Computed values

Task: estimate the r²SCAN0 result for LiBSe2 (P3m1) (+3% (0001) biaxial strain, out-of-plane dimension fixed).
Answer: calculated E_g^dir 1.425 eV

Q: What does PBE+D3(BJ) give for Mg5Cd2O7 (C2/m) (-3% biaxial strain in the (001) plane)?
A: The calculated E_g^dir is 2.694 eV.

Task: estimate the HSE06@PBE result for Mg2SSe (R-3m) (+2.4% biaxial strain in the (11-20) plane).
Answer: calculated E_g^dir 3.366 eV

Q: What does GW (G0W0 from PBE) give for antifluorite Li2O (ε_biax = +1.2% in the (110) plane)?
A: The calculated E_g^dir is 7.673 eV.

Task: estimate the DFT-PBEsol result for WMoSeTe3 (P3m1).
Answer: calculated E_g^dir 0.712 eV

Task: estimate the DFT-PBE result for Rb2S (Fm-3m) (cell parameters taken from K2S).
Answer: calculated E_g^dir 2.817 eV

Task: estimate the HSE06@PBE result for La3YAl4O12 (Im-3m) (P = 3 GPa).
Answer: calculated E_g^dir 5.196 eV

Task: estimate the HSE06@PBE result for BaZrSn2O7 (Imma) (cell parameters taken from BaZrGe2O7).
Answer: calculated E_g^dir 4.793 eV

Q: What does HSE06@PBE give for low quartz (SiO2) (ε_biax = +2% in the (0001) plane)?
A: The calculated E_g^dir is 7.878 eV.
As measured, unstrained SiO2 (P42/mnm) has an optical gap of 8.75 eV (single crystal, 290 K, optical absorption threshold).

Q: What does vdW-DF-cx give for KSrHfBiO6 (F-43m) (ε_biax = +2.25% in the (001) plane)?
A: The calculated E_g^dir is 0.661 eV.

Q: What does rVV10 give for Sc2Ge2O5 (P-3m1)?
A: The calculated E_g^dir is 1.152 eV.

Q: What does B3LYP give for galena (PbS)?
A: The calculated E_g^dir is 1.529 eV.
As measured, it has a smallest direct gap of 0.41 eV (rocksalt, 300 K, direct).